Calculated properties

(0 1 0) Cs2AgCuO2 surface (space group #12), 11.8 Å film / revPBE / ionization energy: 2.0 eV
3R-WS2 (space group R3m), sheet, 2 layers / HSE06@PBE / calculated VBM–CBM gap: 1.9 eV [expt.: WS2 (R3m): optical gap 2.12 eV (nanostructure, 1 layer, 12 K, reflection contrast)]